Calculated properties

crystal	space group	system	method	remark	result	measured
K2MnI5	I4mm	(100) surface, 12.5 Å film	HISS	-	electron affinity (EA) 6.02 eV	-
RbKAuSb (rubidium potassium gold antimonide)	Ama2, orthorhombic	neutral Au antisite on the Sb site (Au_Sb), 32-atom simulation cell	HISS	-	theoretical widest band gap in the vicinity of the Fermi level 0.899 eV; theoretical E_gap (HOMO-LUMO) 0.899 eV	-
Sr2Ga3 intermetallic	Fdd2, orthorhombic	(100) slab, film thickness 7.8 Å	HSE06 hybrid DFT	-	workfunction 2.55 eV	-
PtSnNb2S8 (platinum tin niobium sulfide)	-	neutral Pt antisite on the Nb site (Pt_Nb) (site 2 of 2) in a sheet, 36-atom cell, chemical potentials of the pure elements	mBEEF	doubtful: it includes the strain energy of another functional's geometry	formation enthalpy 2.16 eV	-
Cd3 Hg3 S4 Se2	P1, triclinic	-	HSE06 hybrid DFT	-	volume 26.9 Å3/atom	-
Al2PSb	Cm	Se substituting for P (site 1 of 3), 16.7% Se	HSE06 hybrid DFT	-	theoretical widest band gap in the vicinity of the Fermi level 1.254 eV; theoretical E_gap (HOMO-LUMO) 0.000 eV	-
BaLaNiO4 (barium lanthanum nickel oxide)	Cmcm, orthorhombic	-	PET-OMAD-S (machine-learned potential)	-	Θ_D (elastic) 374.1 K	BaLaNiO4 (tetragonal K2NiF4 type, I4/mmm): Debye temperature = 327 K (ceramic, calorimetric, low-temperature specific heat below 16 K)
Ti2CuSn intermetallic	P4/mmm, tetragonal	neutral Ti antisite on the Sn site (Ti_Sn), 32-atom simulation cell	HSE06 hybrid DFT	-	electronic density of states near the Fermi level (within about 0.4 eV) 0.741 states/eV per atom	-
MgHfZrPd intermetallic	P4mm, tetragonal	(110) slab, film thickness 11.5 Å	MGGAC	-	theoretical VBM–CBM gap 0.00 eV	-
zinc fluorotitanate	Fm-3m, cubic	neutral missing Zn atom (v_Zn), 32-atom simulation cell	r2SCAN meta-GGA	doubtful: a reported test of magnetic order or of stability may not show what is said of it	average outward relaxation of the first-neighbor shell around the defect 0.034 Å; maximum host-atom displacement 0.034 Å	-
HfGeO4	Cmmm	(010) surface, 6.6 Å film	r2SCAN meta-GGA	-	electron affinity (EA) 5.16 eV	-
Cd1 Cr1 I1 O6	P312, trigonal	neutral Cr interstitial (Cr_i), 27-atom simulation cell	r2SCAN meta-GGA	not the ground state	maximum host-atom displacement 2.196 Å	-